DFT results

Q: What does CHGNet 0.3.0 (machine-learned potential) give for TaZrTi<sub>2</sub>O<sub>8</sub> (space group P422)?
A: The mean atomic volume is 10.6 Å³ per atom.

Task: estimate the WC result for In<sub>2</sub>Ge (space group Fm-3m).
Answer: mean atomic volume 25.8 Å³ per atom

Task: estimate the r2SCAN+D3(BJ) result for CH<sub>4</sub>P<sub>2</sub>O (space group P-42<sub>1</sub>m) (at p = 3 GPa).
Answer: mean atomic volume 11.9 Å³ per atom

Q: What does PET-OMat-S (machine-learned potential) give for Mn<sub>2</sub>FeAl (space group Fm-3m) (remark: not the ground state)?
A: The mean atomic volume is 12.2 Å³ per atom.

Q: What does PET-OMat-S (machine-learned potential) give for ZrPd<sub>5</sub>Ga (space group P4/mmm) (under uniaxial strain of +2% in the [001] direction)?
A: The mean atomic volume is 16.6 Å³ per atom.

Task: estimate the DFT-PBEsol result for MgYRh<sub>2</sub>Si<sub>2</sub> (space group P-3m1).
Answer: mean atomic volume 16.4 Å³ per atom

Q: What does DFT (LDA) give for MnFe<sub>2</sub>Al (space group P4/mmm)?
A: The mean atomic volume is 11.1 Å³ per atom.

Q: What does DFT (r2SCAN) give for FePdN<sub>2</sub> (space group I-42d)?
A: The mean atomic volume is 11.0 Å³ per atom.

Q: What does DFT (LDA) give for ReFe<sub>2</sub>Si<sub>3</sub> (space group Cmmm)?
A: The mean atomic volume is 13.7 Å³ per atom.

Task: estimate the PET-OMat-S (machine-learned potential) result for Mg<sub>3</sub>ZnIn<sub>2</sub>P<sub>2</sub>N<sub>8</sub> (space group P1).
Answer: mean atomic volume 12.1 Å³ per atom

Q: What does optB86b-vdW give for KCoF<sub>3</sub> (space group P4/mmm)?
A: The mean atomic volume is 13.3 Å³ per atom.
In experiments on KCoF3 (Pm-3m), the volume is 13.49 Å³/atom (diffraction).

Task: estimate the MACE-MPA-0 (machine-learned potential) result for V<sub>2</sub>GaB (space group P6<sub>3</sub>/mmc).
Answer: mean atomic volume 12.6 Å³ per atom

Task: estimate the DFT (r2SCAN) result for hexagonal ZnSe (under uniaxial strain of -1.5% in the [1-100] direction).
Answer: mean atomic volume 22.6 Å³ per atom
Experiment gives unstrained ZnSe (P63mc) a volume of 22.39 Å³/atom (diffraction).

Task: estimate the DFT (LDA) result for SiP (space group R3m).
Answer: mean atomic volume 19.3 Å³ per atom
Measurements on SiP (Cmc21) find a volume of 20.64 Å³/atom (293 K, diffraction).

Task: estimate the PET-OMat-S (machine-learned potential) result for MoIr7 (space group P-6m2).
Answer: mean atomic volume 14.6 Å³ per atom

Q: What does DFT-PBEsol give for K<sub>3</sub>SiH<sub>7</sub> (space group P4/mbm)?
A: The mean atomic volume is 13.5 Å³ per atom.